First-principles data

Al3 P4 Y1 (Cm) / DFT (PBE) / calculated bandgap energy: 1.6 eV
Al1 As1 B2 Sb2 (P3m1) / HSE06+D3(BJ) / calculated bandgap energy: 1.2 eV
Ti2Pt2GeSi (R3m), (11-20) surface, 6.2 Å film / DFT (r2SCAN) / calculated bandgap energy: 0.0 eV
Co1 In9 K1 Ni1 (P$\bar{6}$m2) / DFT (PBEsol) / calculated bandgap energy: 0.0 eV
Ge4 S2 Se1 Te1 (Cm), free-standing 2D crystal, 2-layer slab / rev-vdW-DF2 / calculated bandgap energy: 0.8 eV
beta-silicon nitride / DFT (PBE) / calculated bandgap energy: 4.2 eV [lab value: Si3N4 (cubic spinel, Fd-3m): band gap = 4.8 eV (powder, soft X-ray absorption and emission spectroscopy)]
LiF (Fm-3m) / DFT (PBEsol) / calculated bandgap energy: 9.0 eV [lab value: band gap = 14.2 eV (bulk)]
Ge1 Mo1 Si1 (I4mm), (110) surface plane, 6.9 Å slab / BLYP / calculated bandgap energy: 0.0 eV
tantalum pentoxide (Cmmm) / RPBE / calculated bandgap energy: 2.0 eV [lab value: Ta2O5 (Amm2): band gap = 4.0 eV (powder, diffuse reflectance)]
Al2 Ga3 In1 P6 (Cm) / GW (G₀W₀@PBE) / calculated bandgap energy: 2.2 eV
monoclinic gallium telluride (C2/m) / r2SCAN+D3(BJ) / calculated bandgap energy: 1.3 eV [lab value: band gap = 1.66 eV (layered, 300 K)]
orthorhombic indium monosulfide (Pnnm) / DFT (PBE) / calculated bandgap energy: 0.9 eV [lab value: band gap = 1.9 eV (single crystal, 300 K, optical measurements)]